First-principles data

We ran r2SCAN on rhombohedral Zr₂IrRu₃ in R-3m (-0.75% biaxial strain in the (0001) plane) and found that its V/N is 16 Å³ per atom.
We ran PET-OMAD-S (machine-learned potential) on Sr2Pt3LiSb4 in P-4m2 and found that its V/N is 23 Å³ per atom.
We ran PBEsol on orthorhombic lanthanum indate in Pnma (-1.2% biaxial strain in the (001) plane) and found that its V/N is 14 Å³ per atom. In the lab, unstrained LaInO3 (Pnma) shows a volume of 13.97 Å³/atom (295 K, diffraction).
When tetragonal Ca₂NiO₃F in P4/nmm is calculated with PBEsol, the V/N is 12 Å³ per atom.
We ran mBEEF on rhombohedral RbNa₂Au₃BiP in R3m and found that its V/N is 26 Å³ per atom.
We ran OFR2 on MnPd2Sn in Fm-3m and found that its V/N is 16 Å³ per atom. In the lab, it shows a volume of 16.25 Å³/atom (diffraction).
When hexagonal Cu₆In₂SnSb in P-6m2 is calculated with PET-OMat-S (machine-learned potential), the V/N is 18 Å³ per atom.
When monoclinic CoNiSi₂ in P2₁ (+2.4% biaxial strain in the (010) plane) is calculated with r2SCAN, the V/N is 11 Å³ per atom.
When orthorhombic MoVSi in Pnma is calculated with PET-OMat-S (machine-learned potential), the V/N is 14 Å³ per atom.
We ran r2SCAN on orthorhombic HfIrAu in Cmcm and found that its V/N is 18 Å³ per atom.
When tetragonal Ca₂ScAg₄Ge₃ in P-4m2 is calculated with MACE-MPA-0 (machine-learned potential), the V/N is 22 Å³ per atom.
When monoclinic Mg₂SiGeP₂As₂ in C2 (C2 order with 50% unlike pairs) is calculated with PET-OMat-S+D3(BJ) (machine-learned potential), the V/N is 22 Å³ per atom.
When MnFeCo2Ni4 in Pmm2 is calculated with PBEsol, the V/N is 11 Å³ per atom.
When InGaCuO4 in R3m is calculated with r2SCAN+D3(BJ), the V/N is 11 Å³ per atom.
We ran PBEsol on monoclinic Ti₆C₅O in C2/m and found that its V/N is 10 Å³ per atom.
We ran LAK on tetragonal CaTiIrAl in P4/nmm and found that its V/N is 18 Å³ per atom.
We ran HSE06 on trigonal K₂Li₄UO₆ in P-3m1 and found that its V/N is 14 Å³ per atom. Experiment gives it a volume of 13.64 Å³/atom (diffraction).
We ran MACE-MPA-0 (machine-learned potential) on rhombohedral CaNi₄Sb₂ in R-3m and found that its V/N is 17 Å³ per atom.
When tetragonal AlIrLi₂ in I4/mmm is calculated with SG4, the V/N is 14 Å³ per atom.
When tetragonal Sc₂Ni₉Ga in P4/mmm (-2.4% biaxial strain in the (001) plane) is calculated with PBEsol, the V/N is 12 Å³ per atom.
We ran r2SCAN+D3(BJ) on fcc argon in Fm-3m (at 1.5 GPa) and found that its V/N is 30 Å³ per atom.
When LaMn12 in I4/mmm is calculated with PBEsol (remark: doubtful), the V/N is 12 Å³ per atom.
We ran CHGNet 0.3.0+D3(BJ) (machine-learned potential) on hexagonal YAuO₂ in P6₃/mmc (-0.5% biaxial strain in the (0001) plane) and found that its V/N is 16 Å³ per atom.
We ran MACE-MPA-0 (machine-learned potential) on monoclinic YNbSe₄ in C2/c (+0.75% biaxial strain in the (100) plane) and found that its V/N is 25 Å³ per atom.